DFT results

orthorhombic MgAg₂NiF₇ [Imma] by PBE+U -> mean atomic volume 13 Å³/atom
AlCu [P4/mmm] by DFT-PBEsol -> mean atomic volume 13 Å³/atom; vs experiment: AlCu (C2/m): volume 14.03 Å³/atom (diffraction)
Cs2AgInCl6 double perovskite [Fm-3m] by MACE-MPA-0+D3(BJ) (machine-learned potential) -> mean atomic volume 29 Å³/atom; vs experiment: volume 28.68 Å³/atom (213 K, diffraction)
SrCaPt3O8 [R3m] by DFT-PBE -> mean atomic volume 14 Å³/atom